Crystal, Symmetry, Case, Theory, Result, lab value
ordered Cd0.25Hg0.75S0.625Te0.375, #156, -, PET-MAD-S 1.6 (machine-learned potential), bulk modulus 46 GPa, -
SnCd3Se4, I4/mmm, -3% biaxial strain in the (001) plane, r²SCAN, theoretical band gap 0.00 eV, -
La3 Se4, #166, -, r²SCAN+rVV10, volume 31.5 Å³ per atom, La3 Se4 (I-43d): volume 26.56 Å³/atom (diffraction)
Au, -, "+1.5% biaxial strain in the (111) plane, other dimensions held", HSEsol, density of states within about 0.2 eV of the Fermi level 0.238 states/eV per atom; mean Fermi velocity 16.33 10⁵ m/s, -
B1 C1 Cr4, #97, -, MACE-MPA-0 (machine-learned potential), volume 8.9 Å³ per atom, -
Au4 La1 Sn4 Sr1, #99, -, PET-OMat-S (machine-learned potential), volume 25.5 Å³ per atom, -
ordered Rb1.5K0.5CuSb, #6, -, BEEF-vdW, volume 37.7 Å³ per atom, -
Cu4 Pb1 S4 Se2 Si1, #8, -, r²SCAN, density 5.283 g/cm³; mean distance to the nearest neighbour 2.258 Å; lattice constant a 6.646 Å; lattice constant b 11.59 Å; lattice constant c 6.645 Å; β of the conventional cell 107.6 °, -
Co3 Si1, #194, -, LDA, density of states within about 0.2 eV of the Fermi level 1.109 states/eV per atom, -
MgAsP, C222, +1.5% shear strain between [001] and [010], AK13, onset of strong absorption (10 per μm) 2.882 eV; reflectance at 589 nm 25.89 %; refractive index at 589 nm 3.072; extinction coefficient at 589 nm 0.007; refractive index at 193 nm 1.970; extinction coefficient at 193 nm 2.196, -
Ag1 Cs1 S3 U1, #63, -, AM05, theoretical band gap 0.00 eV, -
Nb2 S6 Sr1, #162, -, LDA, hole mass (harmonic mean over directions) 0.565 m_e, -